First-principles data

tetragonal ZrZn2Si [P4/mmm] / optB88-vdW / density of states within about 0.2 eV of the Fermi level: 0.284 states/eV per atom / mean Fermi velocity: 7.627 10⁵ m/s
orthorhombic ReRh2 [Cmcm] / DFT-LDA / density of states within about 0.2 eV of the Fermi level: 0.642 states/eV per atom
cubic IrGe2 [Fm-3m] / WC / density of states within about 0.2 eV of the Fermi level: 0.406 states/eV per atom / mean Fermi velocity: 7.255 10⁵ m/s
MAX-phase niobium gallium carbide / r²SCAN / density of states within about 0.2 eV of the Fermi level: 0.420 states/eV per atom
hexagonal Sc2TeSe [P-6m2] / HSE / density of states within about 0.2 eV of the Fermi level: 0.458 states/eV per atom / mean Fermi velocity: 3.945 10⁵ m/s
CeScSi [I4/mmm], -3% biaxial strain in the (001) plane / r2SCAN+SOC / density of states within about 0.2 eV of the Fermi level: 1.745 states/eV per atom / largest spin moment on one atom: 1.012 μB / largest orbital moment on one atom, in size: 0.250 μB; vs experiment: unstrained CeScSi (P-1): ordered moment 1.51 μB (for Ce, 1.5 K, neutron powder diffraction)
orthorhombic Hf2CoN [Cmcm] / mBEEF / density of states within about 0.2 eV of the Fermi level: 0.612 states/eV per atom
Ca2Au3Si [R-3m] / vdW-DF2 / density of states within about 0.2 eV of the Fermi level: 0.418 states/eV per atom
ZnWF6 [P312] / GGA-PBEsol (remark: doubtful: a missing or small moment may come from starting with too little spin, or none) / density of states within about 0.2 eV of the Fermi level: 1.672 states/eV per atom
trigonal Ta2Mo3C2N3 [P3m1] / GGA-PBEsol / density of states within about 0.2 eV of the Fermi level: 0.207 states/eV per atom
CdI2-type titanium(IV) telluride / r2SCAN+rVV10+SOC / density of states within about 0.2 eV of the Fermi level: 0.444 states/eV per atom / mean Fermi velocity: 3.822 10⁵ m/s
hexagonal LaZr3 [P-6m2] / GGA-PBEsol / density of states within about 0.2 eV of the Fermi level: 1.125 states/eV per atom / mean Fermi velocity: 2.810 10⁵ m/s / shear modulus (Hill average): 24.52 GPa / Young's modulus (Hill average): 65.94 GPa / elastic constant C11: 119.2 GPa / elastic constant C12: 46.06 GPa